crystal	space group	case	method	remark	result	experiment
trigonal CrMoCN(11-20) surface	P3m1, No. 156	t_film = 4.2 Å	DFT-LDA	doubtful	calculated energy gap 0.00 eV	-
Sn3SSe5	Cm	sheet, 2 layers	HSE06@PBE	doubtful	electron affinity 5.01 eV	-
ZrTiSi4	F222	neutral Ti-on-Zr antisite, 36-atom cell	DFT (PBE)	-	average outward movement of the atoms coordinating the defect site -0.059 Å; maximum host-atom displacement Δr_max 0.072 Å	-
orthorhombic ordered In0.25Al0.75As0.25P0.25Sb0.5	Pmm2, No. 25	-	DFT (PBE)	-	conduction-band effective mass 0.09 m0	-
orthorhombic intermetallic Fe3CoPdNi	Amm2, No. 38	-	DFT (PBEsol)	-	mean atomic volume 11.6 Å3/atom	-
monoclinic HfTi2Si3C6	Cm, No. 8	-	DFT (PBE)	-	mean atomic volume 12.4 Å3/atom	-
B2 AuMg(110) surface	Pm-3m, No. 221	t_film = 4.6 Å	LDA (VWN)	doubtful: it includes the strain energy of another functional's geometry	E_surf 1.05 J m⁻²	-
B11 TiCu(100) surface	-	t_film = 9.4 Å	EAM (force field)	-	E_surf 1.69 J m⁻²	-
D019 Fe3Ga	P63/mmc	(0001) surface, 6.2 Å film	DFT (PBEsol)	-	net magnetic moment μ 1.71 Bohr magnetons per atom	-
monoclinic InGa2Al3P3As3	Cm, No. 8	-	PBEsol+D3(BJ)	doubtful: it includes the strain energy of another functional's geometry	heat of formation -0.33 eV atom⁻¹	-
rhombohedral ordered K0.5Li0.5Ta0.5Nb0.5O3	R3, No. 146	-	r2SCAN meta-GGA	doubtful	directionally averaged hole effective mass (harmonic mean) 1.982 m0	-
cubic Ag	Fm-3m, No. 225	neutral point defect C_i, periodic cell with 27 atoms	WC	doubtful	DOS within ~0.4 eV of EF 0.311 states/eV per atom	-
glaserite-type K1.5Na0.5CrO4	-	neutral point defect V_O (site 2 of 2), 28-atom supercell, referenced to the pure elements	DFT (PBE)	-	E_f 4.25 eV	-
NbMo2	Fmmm	(010) surface, 4.5 Å film	DFT (PBEsol)	-	mean nearest-neighbour distance 2.576 Å; separation of the film's two opposite outermost atomic planes 2.336 Å; shortest interatomic distance d_min 2.508 Å	-
wurtzite GaN	P63mc	(10-10) surface, 11.0 Å film	DFT (PBEsol)	-	electron affinity 4.11 eV	electron affinity = 4.06 eV ((10-10) face, scanning tunnelling spectroscopy in vacuum)
rhombohedral intermetallic RuAg	R-3m, No. 166	-	DFT (PBEsol)	-	DOS within ~0.4 eV of EF 1.258 states/eV per atom	-
orthorhombic intermetallic TaNbRu5Co	Immm, No. 71	-	DFT (PBE)	-	lattice constant a 5.464 Å; lattice parameter b 5.466 Å; unit-cell parameter c 7.702 Å	-
trigonal Na2PdC2 (sodium palladium carbide)	P-3m1, No. 164	(11-20) surface, t_film = 6.7 Å	PET-OMat-S+D3(BJ) (machine-learned potential)	-	E_surf 0.63 J m⁻²	-
orthorhombic ordered Sn0.25Ge0.125Si0.625	Pmm2, No. 25	neutral point defect H_i, periodic cell with 32 atoms	DFT (PBEsol)	-	calculated energy gap between occupied and unoccupied states 0.000 eV	-
trigonal intermetallic CoPd(10-10) surface	P-3m1, No. 164	t_film = 9.1 Å	DFT-LDA	-	DOS within ~0.2 eV of EF 1.090 states/eV per atom; spin polarisation near the Fermi level -57.93 %; maximum atom-resolved spin moment 1.837 Bohr magnetons	-
1T-NbS2	P-3m1	under +1% of biaxial strain in the (0001) plane	DFT-LDA	-	DOS within ~0.4 eV of EF 0.519 states/eV per atom	-
tetragonal intermetallic RhPt	P4/mmm, No. 123	neutral point defect B_i, in the rhodium-rich limit, using a cell of 32 atoms	r2SCAN meta-GGA	doubtful: it includes the strain energy of another functional's geometry	E_f -0.64 eV	-
monoclinic ordered Zr0.5Ti0.5SSe	Pm, No. 6	point defect Cl_S (next to 1 Ti and 2 Zr), on 1 of 8 sublattice sites	MACE-MPA-0 (machine-learned potential)	doubtful: it includes the strain energy of another functional's geometry	substitution energy -0.82 eV	-
monoclinic ordered Hf0.5Ti0.5VO4	Pm, No. 6	-	PET-OMat-S (machine-learned potential)	-	mean atomic volume 17.7 Å3/atom	-
cubic ordered Zn0.75Cd0.25Te	Pm-3m, No. 221	-	r2SCAN meta-GGA	-	D_calc 6.853 g cm⁻³; mean nearest-neighbour distance 2.916 Å; lattice constant a 5.833 Å; mean separation ⟨d⟩ between cadmium and its 6 closest neighbors 2.916 Å; mean separation ⟨d⟩ between zinc and its 6 closest neighbors 2.916 Å	-
monoclinic Ta2PdS6 (tantalum palladium sulfide)	C2/m, No. 12	2D sheet, 1-layer slab	PBE+D3(BJ)	doubtful: the k-mesh, or the interpolation on it, may be too coarse	DOS within ~0.2 eV of EF 0.153 states/eV per atom	-
Pb3Cd2Te5	C2/m	-	DFT (PBE)	-	mean atomic volume 32.8 Å3/atom	-
orthorhombic intermetallic MgZr2TiBi2(100) surface	Immm, No. 71	t_film = 6.3 Å	DFT (PBE)	-	E_surf 0.94 J m⁻²	-
κ-Fe3AlC	-	-	SevenNet-l3i5 (machine-learned potential)	-	isotropic aggregate VP 6.922 km/s; transverse elastic wave velocity in the polycrystal 3.575 km/s; Debye temperature from elastic constants 542.7 K	-
tetragonal intermetallic Fe3Ni2(110) surface	I4/mmm, No. 139	t_film = 7.1 Å	DFT (PBE)	-	mean nearest-neighbour distance 2.473 Å; separation of the film's two opposite outermost atomic planes 5.316 Å; shortest interatomic distance d_min 2.460 Å	-
monoclinic ordered GeSb2Se0.5Te3.5	Cm, No. 8	2D sheet, 1-layer slab	HSE06@PBE	doubtful	electron affinity 4.67 eV	-
Zn2SeTe	Pm	neutral Te vacancy (site 1 of 3), 24-atom cell	DFT (PBEsol)	-	calculated max. energy gap near EF 0.844 eV; calculated energy gap between occupied and unoccupied states 0.844 eV	undoped ZnSe0.5Te0.5 (alloy, F-43m): band gap = 2.3 eV